Simulation summary

When B2V in P6/mmm (in the TaB2 lattice) is calculated with PBE, the Debye temperature Θ_D from the average sound velocity is 879.7 K. Measurements on unstrained B2V (P6/mmm) find a Debye temperature of 810 K (calorimetric, low temperature, acoustic modes only convention, low-temperature heat capacity). We ran PBEsol on KNaSe in P4/nmm (in the NaAgSe lattice) and found that its Debye temperature Θ_D from the average sound velocity is 143.2 K. When SnSi11 in Cm is calculated with PET-OMAD-S (machine-learned potential), the Debye temperature Θ_D from the average sound velocity is 475.3 K. When LuAgZnP2 in P3m1 is calculated with PBEsol, the Debye temperature Θ_D from the average sound velocity is 311.5 K. When Fe2Ni in C2/m is calculated with PET-OMat-S (machine-learned potential) (remark: doubtful: it relaxed to a cell whose proportions differ from the given one's by over 8%), the Debye temperature Θ_D from the average sound velocity is 353.1 K. Measurements on Fe2Ni (alloy, Fm-3m) find a Debye temperature of 372.7 K (from elastic constants, from ultrasonic elastic constants at 298 K). We ran PBEsol on Ge3SSeTe in P3m1 and found that its Debye temperature Θ_D from the average sound velocity is 267.8 K. We ran PBE on B2NbTi in P4/mmm and found that its Debye temperature Θ_D from the average sound velocity is 677.6 K. When β1-NiZn is calculated with PBEsol, the Debye temperature Θ_D from the average sound velocity is 419.6 K.